Calculated properties

1. Cu2Ge2La in I4/mmm, tetragonal: DFT-r2SCAN near-Fermi-level density of states (DOS, window half-width ≈ 0.2 eV) 0.278 states/eV per atom
2. Y2AlSi2 in Immm, -0.5% biaxial strain in the (001) plane: MS2 near-Fermi-level density of states (DOS, window half-width ≈ 0.2 eV) 0.438 states/eV per atom
3. Bi6Ca4O13 in Amm2, orthorhombic: DFT-r2SCAN lowest zone-centre optic mode frequency (negative when imaginary) 44.15 cm^-1
4. NaLuRuH6 in F-43m: HSE06+BSE (remark: doubtful) EB of the lowest-lying direct exciton 0.741 eV, n(589 nm) with excitonic effects 2.389
5. Ca2N2Zn in C2/m, monoclinic: optB88-vdW volume per atom 16.5 Å³ per atom; vs observed: Ca2N2Zn (I4/mmm): volume = 16.26 Å³/atom (diffraction)
6. O4Sc5Y3 in C2, monoclinic: DFT-PBEsol longitudinal wave velocity of the polycrystalline aggregate 6.348 km s⁻¹, transverse acoustic velocity vT in polycrystalline form 3.621 km s⁻¹, Debye temperature derived from elastic moduli 467.6 K
7. AgMgSr2 in P4/mmm, tetragonal: MACE-MPA-0 (machine-learned potential) (remark: without LO-TO splitting) highest phonon wavenumber at q = 0 (without LO–TO splitting) 145 cm^-1
8. Ba3SrTa2O9 in P-3m1: DFT-r2SCAN lowest zone-centre optic mode frequency (negative when imaginary) -89.29 cm^-1
9. Se2Te in C2, monoclinic: optPBE-vdW (remark: doubtful: it relaxed to a cell whose proportions differ from the given one's by over 8%) volume per atom 29.9 Å³ per atom
10. AuCuGe2La in F222, orthorhombic: r²SCAN+D3(BJ)+SOC near-Fermi-level density of states (DOS, window half-width ≈ 0.4 eV) 0.261 states/eV per atom
11. Ba3Cu2Mg2P4 in P-3m1, trigonal: DFT-PBEsol C44 42.58 GPa, Poisson's ratio (Voigt–Reuss–Hill average) 0.235, longitudinal wave velocity of the polycrystalline aggregate 4.939 km s⁻¹, transverse acoustic velocity vT in polycrystalline form 2.907 km s⁻¹, Debye temperature derived from elastic moduli 335.9 K
12. TiIrRhIn in I-4m2: PET-OMat-S (machine-learned potential) lowest zone-centre optic mode frequency (negative when imaginary) 129.9 cm^-1